Computed values

compound, space group, case, measured, method, remark, result
"TiO₂/HfO₂ superlattice (anatase structure, (001) orientation)", -, "layer thicknesses of 3 and 1 cation planes, stress-free C2 structure", -, r²SCAN+rVV10, not checked against measurements; its symmetry isn't settled, Hf effective coordination number 5.7; maximum hafnium offset with respect to its site in the ideal structure 0.00 angstrom; maximum oxygen offset with respect to its site in the ideal structure 0.17 angstrom
the transition state in the aqueous cleavage of the Ge-Si bond of Ge(SiH3)2F-SiH3 (a cluster model of SiGe) by HF2⁻, -, "3 further explicit waters, etchant at 1 mol/L, direct path with no adduct; at this point: Ge-F forms, Si-F forms, Ge-Si breaks and H transfer", -, ωB97M-V/SMD//B3LYP-D4, -, Ge-Si WBO (bond to leaving group) 0.21; IAO-derived charge of the germanium center 0.82 e; IAO partial charge of the leaving silicon atom -0.02 e; Ge-F WBO (bond being formed) 0.46
addition channel of the gas-phase RuO₄ + BH₃ reaction leading to RuH(O)₃(BH₂O), -, -, -, r²SCAN-D4//ωB97X-D3(BJ), "not checked against measurements; a species has a lower, rearranged form", heat of reaction ΔH at 298 K -73.4 kJ mol⁻¹
cubic Al₃Sc (scandium trialuminide), "Pm-3m, #221", "He at an interstitial site (Heᵢ), ground-state configuration, He adjacent to 6 Al", -, r²SCAN, -, minimum He-Al distance 2.21 angstrom; distance from He to the nearest ideal Al lattice site 2.04 angstrom
hexagonal VN (vanadium nitride), "P-6m2, #187", H diffusing interstitially, -, r²SCAN, not checked against measurements, 3D migration energy barrier Em without zero-point correction 1.81 eV; 3D migration energy barrier Em with zero-point correction 1.83 eV
L12 ZrRh₃, "Pm-3m, #221", r2SCAN-relaxed structure, -, HSE06 + Boltzmann transport with a constant mean free path, the same calculation in r2SCAN missed its lab check, "295 K Hall concentration (unsigned, from the mean Hall coefficient) 4.60 ×10²² cm⁻³; ratio of Hall mobility to mean free path (in nm) at 295 K 1.69 cm2/V·s"
intermediate of the gas-phase ligand exchange Pt(MeCp)(CH3)3 + AlH3 → PtH(CH3)3 + AlH2(MeCp), -, "singlet spin state, old bonds retained alongside the new", -, ωB97M-V//ωB97X-D3(BJ), not checked against measurements, "H(298 K) − ΣH(free reactants, 298 K) -119.4 kJ mol⁻¹"
gas-phase reaction Mo(cyclo[CH2CHCHCHCHCHCH])(CO)2 + HOSiH2OSiH2OH → MoH(cyclo[CH2CHCHCHCHCHCH])(OSiH2OSiH2OH)(CO)2, -, second reactant: a molecular model of a pair of neighbouring silanols; surface modeled: silica, -, transition-state theory with Eckart tunneling on PBE0-D3(BJ)//ωB97X-D3(BJ), "not checked against measurements; a proton relay through the neighboring OH wasn't searched, and can be far lower; overstated, as the saddle lies below the reactants", log10(k∞/cm³ molecule⁻¹ s⁻¹) at 100 °C -14.9; log10(k∞/cm³ molecule⁻¹ s⁻¹) at 200 °C -15.3; log10(k∞/cm³ molecule⁻¹ s⁻¹) at 300 °C -15.6; log10(k∞/cm³ molecule⁻¹ s⁻¹) at 400 °C -15.7
transition state of the gas-phase protolysis RuCp2 + HI → RuCpI + CpH, -, on the singlet surface, -, ωB97X-D3(BJ), -, d(Ru–C) of the breaking bond 2.19 angstrom; Mayer bond index of the breaking Ru···C bond 2.12; d(H–I) of the breaking bond 2.46 angstrom; Mayer bond index of the breaking H···I bond 0.18; interatomic distance R(Ru-I) of the incipient bond 3.69 angstrom; BO_Mayer(Ru–I) of the forming bond 0.19
hcp Ru, P63/mmc, "W migration by the vacancy mechanism, path: the lowest for long-range travel, on Ru's site, paired with a vacancy of Ru", -, r²SCAN, a rival form or path lies close; the same calculation in PBEsol missed its lab check, "lowest eigenvalue of the saddle-point elastic dipole tensor relative to the orientation-averaged ground state (positive for lattice expansion) 1.6 eV; middle principal value of the elastic dipole difference between the transition state and the orientational average of the ground state, positive for expansion 6.7 eV; maximum eigenvalue of the elastic dipole difference P_saddle − ⟨Pgs⟩, with ⟨ ⟩ the average over orientations (positive = expansive) 10.4 eV"
[In(C₂O₄)₂(H₂O)₂]- in aqueous media, -, "distorted octahedral, singlet, ligand bound by 4 carboxyl O; ligand, in any protonation state: oxalate", -, ωB97M-V/SMD//B3LYP-D4 with no outer waters, -, E_HOMO -9.998 eV; ε_LUMO (orbital may be diffuse) 0.335 eV; implicit solvation energy -446.1 kJ mol⁻¹; dipole moment about the center of mass 22.68 D
clean (110) facet of W, -, "reaction HfCl4 → HfCl3* + Cl* at a full inhibitor layer of 3-hexyne (bound by hexyne → C6H9* + ½ H2; 3.4 per nm²), surface cell area 1.48 nm², p = 10 Pa", -, transition-state theory on optB88-vdW//r²SCAN+rVV10, "not checked against measurements; the product can fall back, so it assumes a further step that takes 1 s; the top may be a constrained point on the way into the layer; with estimated vibrations", "lg(r_net / s⁻¹) per site, competing pathways excluded, T = 150 °C -24.6; lg(r_net / s⁻¹) per site, competing pathways excluded, T = 250 °C -22.6; lg(r_net / s⁻¹) per site, competing pathways excluded, T = 350 °C -21.2"
perovskite BaZrO3, -, "(110) film at +2% biaxial strain, space group Ibam", -, GGA-PBEsol, not checked against measurements, strain energy relative to the unstrained cell 51.0 meV per formula unit; ⟨σ∥⟩ (tension positive) 5.7 GPa
hexagonal Laves phase LuOs₂, -, -, -, r²SCAN with spin–orbit coupling, not checked against measurements, "ħ²ω_p² (Drude, E ∥ a) 7.51 eV²; (ħω_p,c)² 17.9 eV²"
NiSi, Pnma, "free-standing 1.65 nm diameter [010] nanowire, 60 atoms per repeat, as Ni30Si30, 300 K, current along the wire", -, r²SCAN, not checked against measurements; partly reconstructed from the ideal cut, ballistic electrical conductance for a chemical potential shift of -0.2 eV 16.1 G₀; ballistic electrical conductance for a chemical potential shift of -0.1 eV 16.1 G₀; ballistic electrical conductance for a chemical potential shift of +0.1 eV 14.4 G₀; ballistic electrical conductance for a chemical potential shift of +0.2 eV 12.5 G₀
face-centered cubic Rh(110) with one adsorbed Cl atom in each surface cell, -, simulation cell covering 123 Å² of surface, -, LAK + Boltzmann transport, the same calculation in r2SCAN missed its lab check, "surface diffuseness 1 − p (0 = fully specular) 0.600; Δρ·d per surface, thick-film limit, averaged over current directions 3.57 μΩ cm nm; surface-scattering contribution to the resistivity–thickness product per surface, thick-film limit, current along [1-10] 2.85 μΩ cm nm; surface-scattering contribution to the resistivity–thickness product per surface, thick-film limit, current along [001] 4.29 μΩ cm nm; diffuse scattering cross section per defect 9.5 Å²; increase in ρt over the clean surface, normalized to 1 defect per nm² 0.56 μΩ cm nm"
HfCl₄ on clean monoclinic ZrO₂(-111), -, "adsorbed without dissociation, 0.75/nm²", -, RPA+rSE@PBEsol//r²SCAN+rVV10, "not checked against measurements; partly dissociated, with a bond stretched by over 18%", "adsorption energy, negative when adsorption is favourable -3.52 eV"
beta-gallium oxide, "C2/m, #12", "missing Ga atom (VGa), charge +1, spin 1, on the Ga site with 4 O at a mean 1.84 Å, about C1 symmetry, nucleus: Ga with 6 O at 1.91 to 2.08 Å, 1.99 Å from the atom with the most spin", -, r²SCAN on HSE06 geometries, "a lower, rearranged state exists; the state is in doubt", ⁶⁹Ga nuclear quadrupole coupling eQV_zz/h 11.0 MHz; net spin within the atom's Voronoi cell -0.007 electrons
a Ga vacancy near the interface of Al2O3 on GaN(0001), -, "6.1 Å into the GaN from interface 1, the Ga face, (0001), of GaN against Al2O3, at a site bonded to 4 N, Fermi level at the VBM of GaN, against α-Ga", -, HSE06, one site in one model; a broken-symmetry spin state; a hybrid's energy for a metal is a doubtful reference; not checked against measurements, formation energy (q = +1) 7.15 eV
orthorhombic SrAu₃In₃, "Pmmn, #59", cell setting with a < b < c, "a = 4.553 Å (X-ray diffraction, on the paper's own axes)", r²SCAN, -, unit cell dimension a 4.568 angstrom; b lattice parameter 7.847 angstrom; lattice constant c 9.171 angstrom
"wurtzite AlN with B on 16.7% of the cation sites, with the dopants confined to every second basal plane", -, "stress-free, Al40B8N48 cell, uniform polarization reversal through the layered hexagonal structure", -, LDA, -, spontaneous polarization Ps (half the switched charge along c) 146.0 μC/cm²
"aqueous Sc-O scission with H₂O₂ as the etching species (no O-O cleavage, Sc(OH)₂(H₂O)-OSc(OH)₂(H₂O) cluster for Sc₂O₃)", -, "microsolvated by 3 extra waters, 1 mol/L etchant, metal binds the entering ligand first", -, LC-ωPBE-D3(BJ)/SMD//B3LYP-D4, "this method missed its lab check; the change with temperature is unreliable; the metal has fewer neighbors than in many solids, so may react far more easily than its film; the metal may hold too few waters; ωB97M-V's barriers on metals are below measured ones; forms with a further bridge, which can be much lower, were left out", log10(k_Eyring/s⁻¹) per bond at 80 °C with 1 mol/L etchant 6.1
SiO2 on 3C-SiC(001), -, mean line of the regular Si atoms inside the amorphous SiO2 in a stack, -, PBEsol ΔSCF on HSE06 geometries, one small model of the interface; the frozen core made Si's shifts 12% too large in test molecules; includes this model's interface dipole, core-level Si 2p binding-energy shift (relative to the mean line inside the 3C-SiC) 2.37 eV
ZnInGaO4, R3m, K on Zn's site, -, HSE06, a lower state may be missing; the host's gap may be too narrow; not checked against measurements, trap level Et − Ev (-/0) 0.71 eV; trap depth Ec − Et (-/0) 2.33 eV